AgInSe₂O₈ [C2/m], neutral oxygen-site vacancy (site 3 of 3), supercell of 36 atoms by r²SCAN+rVV10 → theoretical widest band gap in the vicinity of the Fermi level 1.629 eV, theoretical occupied-unoccupied gap 1.629 eV
chalcopyrite-type CuPN₂ by DFT (PBEsol) → theoretical widest band gap in the vicinity of the Fermi level 1.771 eV, theoretical occupied-unoccupied gap 1.771 eV
gallium aluminum nitride (Ga₂Al₃N₅) [I-4m2], neutral gallium-site vacancy, supercell of 50 atoms by r2SCAN meta-GGA → theoretical widest band gap in the vicinity of the Fermi level 2.116 eV, theoretical occupied-unoccupied gap 0.757 eV; vs measured: Al0.6Ga0.4N (alloy, wurtzite, P63mc): band gap = 4.72 eV (film, 295 K, optical transmission)
monazite-type CaSO4 [P21/c] by r2SCAN meta-GGA → theoretical widest band gap in the vicinity of the Fermi level 7.037 eV, theoretical occupied-unoccupied gap 7.037 eV
barium lanthanum tantalum oxide (Ba₂LaTaO₆) [R-3], scandium substituting for tantalum, site fraction 1/4 by HSE06 hybrid DFT → theoretical widest band gap in the vicinity of the Fermi level 4.414 eV, theoretical occupied-unoccupied gap 0.000 eV, total spin moment m_s of the cell 2 Bohr magnetons, maximum site-projected spin moment 0.331 Bohr magnetons
strontium cadmium oxide (Sr₂CdO₃) [Immm], neutral strontium-site vacancy, supercell of 30 atoms by SOGGA → theoretical widest band gap in the vicinity of the Fermi level 1.798 eV, theoretical occupied-unoccupied gap 0.000 eV
KBa4Bi3O [I4/mcm] by HISS → theoretical widest band gap in the vicinity of the Fermi level 1.405 eV, theoretical occupied-unoccupied gap 1.405 eV
CdZn₃S₂Se₂ [Amm2] by HSE06 hybrid DFT → theoretical widest band gap in the vicinity of the Fermi level 2.353 eV, theoretical occupied-unoccupied gap 2.353 eV
intermetallic K₂AgBi [Cmcm] by HSE12 → theoretical widest band gap in the vicinity of the Fermi level 1.560 eV, theoretical occupied-unoccupied gap 1.560 eV
strontium yttrium fluoride (SrY₂F₈) [P4/mmm], oxygen substituting for fluorine, site fraction 1/24 by DFT-LDA (remark: doubtful) → theoretical widest band gap in the vicinity of the Fermi level 4.937 eV
stannite-type Cu₂ZnGeSe₄, gallium substituting for copper, site fraction 1/8 by HSE06 hybrid DFT → theoretical widest band gap in the vicinity of the Fermi level 0.326 eV, theoretical occupied-unoccupied gap 0.000 eV; vs measured: undoped Cu2ZnGeSe4 (phase not stated): band gap = 1.63 eV (direct)
γ-GaSe [R3m] by MGGAC → theoretical widest band gap in the vicinity of the Fermi level 1.968 eV, theoretical occupied-unoccupied gap 1.968 eV; vs measured: band gap = 2.0 eV
Pb₄SSe₃ [P-1] by optB88-vdW → theoretical widest band gap in the vicinity of the Fermi level 0.514 eV, theoretical occupied-unoccupied gap 0.514 eV
CaFeSbO₅ [C2/c], neutral calcium-site vacancy, supercell of 32 atoms by HSE06 hybrid DFT → theoretical widest band gap in the vicinity of the Fermi level 1.531 eV, theoretical occupied-unoccupied gap 0.000 eV, total spin moment m_s of the cell 0.000 Bohr magnetons, maximum site-projected spin moment 4.118 Bohr magnetons
titanium tin oxide (Ti₃SnO₈) [P2], arsenic substituting for oxygen (site 2 of 4), site fraction 1/16 by DFT (PBEsol) (remark: doubtful) → theoretical widest band gap in the vicinity of the Fermi level 0.872 eV
SnGe₂Si₃N₈ [R3m], neutral germanium antisite on the silicon site, supercell of 28 atoms by CAM-B3LYP+SOC → theoretical widest band gap in the vicinity of the Fermi level 6.884 eV, theoretical occupied-unoccupied gap 6.884 eV